As measured, Cu3SbSe3 (Pnma) has an optical gap of 0.95 eV (roughly, from a Tauc plot for an indirect gap, at room temperature, by optical absorption, on a powder).
Q: What does G0W0 from r²SCAN give for bytízite (Cu$_{3}$SbSe$_{3}$) (based on the r2SCAN crystal structure)?
A: The calculated bandgap is 1.29 eV.

Q: What does r²SCAN with HSE06 band edges give for NbO(AsO$_{4}$) (P4/n, no. 85) (remark: only lower bounds)?
A: The n-type pinning energy below the conduction band minimum is 0.38 eV.

Task: estimate the r²SCAN with HSE06 band edges result for Co$_{\mathrm{Pd}}$ in Ba$_{2}$CaPd$_{3}$O$_{6}$ (Fmmm, no. 69) (Wyckoff position 8g (0.33, 0, 0)) (remark: further charges may be stable).
Answer: classical electron capture barrier ΔE$_{b}$ (initial charge +1) 0.14 eV

Task: estimate the r²SCAN with HSE06 band edges result for interstitial W in La6WO12 (R-3) (remark: further charges may be stable).
Answer: (+6/+5) thermodynamic transition level above the valence band edge 2.44 eV, (+6/+5) thermodynamic transition level below the conduction band edge 2.13 eV, (+5/+4) thermodynamic transition level above the valence band edge 2.56 eV, (+5/+4) thermodynamic transition level below the conduction band edge 2.01 eV, (+4/+3) thermodynamic transition level above the valence band edge 3.18 eV and (+4/+3) thermodynamic transition level below the conduction band edge 1.39 eV

Q: What does r²SCAN + spin-orbit coupling give for hole transport in Mg$_{5}$Te$_{4}$Se (P3m1, no. 156)?
A: The peak τ-scaled power factor σS²/τ at 300 K is 3.6 ×10¹⁰ W/(m K² s), the peak τ-scaled power factor σS²/τ at 600 K is 11 ×10¹⁰ W/(m K² s) and the peak τ-scaled power factor σS²/τ at 900 K is 22 ×10¹⁰ W/(m K² s).

Q: What does r²SCAN with HSE06 band edges give for Zn$_{\mathrm{Mg}}$ in Mg$_{2}$ZnN$_{2}$ (I4/mmm, no. 139) (Δμ from equilibrium with the host's decomposition products)?
A: The defect formation energy of the 0 charge state for E$_{F}$ at the valence band edge is 0.56 eV.

Q: What does r²SCAN give for full-Heusler Rh$_{2}$HfAl (remark: elastically unstable)?
A: The elastic constant C$_{11}$ is 175 GPa, the elastic constant C$_{12}$ is 215 GPa and the elastic constant C$_{44}$ is 88.1 GPa.

Task: estimate the HSE06 result for Fr$_{2}$NaHgF$_{6}$ (Fm$\bar{3}$m, no. 225).
Answer: calculated bandgap 0.70 eV

Q: What does r²SCAN give for MgTiIrIn (P4mm)?
A: The electric field gradient V$_{zz}$ at Ir is 2.88 ×10²¹ V/m², the electric field gradient asymmetry η at the iridium nucleus is 0.00, the absolute value of the nuclear quadrupole coupling constant of iridium is 56.8 MHz and the Ir NQR frequency ν$_{NQR}$ (highest line) is 28.4 MHz.

Experimentally, Cs (Im-3m) has a C11 of 2.47 GPa (bcc, single crystal, 78 K) and a C12 of 2.08 GPa (0 K).
Task: estimate the revTPSS result for Cs-I (remark: from a calculation that gave no moduli).
Answer: elastic stiffness c11 2.0 GPa, elastic stiffness c12 1.7 GPa, elastic stiffness c13 1.7 GPa and elastic stiffness c33 2.0 GPa

Q: What does r²SCAN give for Fe (Cmcm)?
A: The lowest plasmon frequency is 6.78 eV.

Task: estimate the r²SCAN with HSE06 band edges result for La$_{\mathrm{Ga}}$ in La$_{3}$GaO$_{6}$ (Cmc2$_{1}$, no. 36) (at the chemical potential limit most favorable to the defect).
Answer: defect formation energy of the +1 charge state for E$_{F}$ at the valence band edge 0.50 eV